First-principles data

DFT (LDA) run on AlTiO3 (space group R3c), fixed AlInO3 cell finished: calculated band gap = 0.00 eV
HSE06@PBE run on InGaAlN3 (space group Cm), -1.2% biaxial strain in the (010) plane finished: calculated band gap = 2.43 eV
HSE06@PBE run on ZrSi5N8 (space group I-4), -1.5% biaxial strain in the (001) plane finished: calculated band gap = 4.73 eV
hybrid DFT (HSE06) run on AlScYN3 (space group P3m1) finished: calculated band gap = 1.25 eV
RPBE run on cubic double perovskite GaSr2SbO6, +2% (110) biaxial strain finished: calculated band gap = 0.00 eV [experiment: unstrained GaSr2SbO6 (I4/m): band gap = 3.52 eV (powder, 295 K, diffuse reflectance)]
hybrid DFT (HSE06) run on ordered Ta0.5Nb0.5VO5 (space group Pm) finished: calculated band gap = 3.12 eV
PBEsol0 run on Bi2S3 (space group R-3m), -0.75% (0001) biaxial strain finished: calculated band gap = 1.94 eV [experiment: unstrained Bi2S3 (Pnma): band gap = 1.3 eV (direct)]
DFT (PBEsol) run on TiIrSi (space group Pnma) finished: calculated band gap = 0.00 eV
optB88-vdW run on SnGeSb4Se8 (space group Cm), -1.5% biaxial strain in the (010) plane (remark: doubtful: so small a gap may close between the k-points) finished: calculated band gap = 0.05 eV
PBE0@PBE run on Cd4SSe2Te (space group Pmm2) finished: calculated band gap = 2.03 eV
HSE06+D3(BJ) run on In7As3PSb3 (space group P1) finished: calculated band gap = 0.16 eV
HSE03 run on CoMgO2 (space group Pmn21) finished: calculated band gap = 2.49 eV
GW (G0W0@PBEsol) run on h-BN, ε_[11-20] = -2%, uniaxial finished: calculated band gap = 5.15 eV [experiment: unstrained BN (hexagonal, P63/mmc): band gap = 6.0 eV]
DFT (r2SCAN) run on SnHf3O8 (space group Pmm2) finished: calculated band gap = 3.44 eV
DFT (r2SCAN) run on Ga3SbS4 (space group I4/mmm) finished: calculated band gap = 0.00 eV
HSE06@PBE run on ordered AlAs0.875Sb0.125 (space group Pm) finished: calculated band gap = 1.91 eV